DFT results

In the lab, Al2Sc (C15 (Cu2Mg type), Fd-3m) shows a band gap of 0 eV (a metal, no gap). According to revTPSS, Al2Sc [P63/mmc] has a calculated band gap of 0.00 eV.

At the HSE level, SnAu2Ba2 [C2/m] shows a calculated band gap of 0.00 eV.

According to HSE, Be2SSe [P-4m2] has a calculated band gap of 3.43 eV.

According to WC, MgPbSe2 [P-3m1] has a calculated band gap of 0.54 eV.

Measurements on ZnMgO2 (alloy, P63mc) find a band gap of 4.5 eV (film). According to GGA-PBEsol, ZnMgO2 [P-6m2] (at a pressure of 3 GPa) has a calculated band gap of 1.21 eV.

According to GGA-PBEsol, Hg3ZnTe4 [R3m] (same cell size and shape as ZnCd3Te4) has a calculated band gap of 0.00 eV.

At the HSE06+D3(BJ) level, SnHf2Se4Te2 [C2/m] (remark: doubtful) shows a calculated band gap of 0.23 eV.

At the PBE0 level, cubic perovskite AlYO3 shows a calculated band gap of 5.13 eV.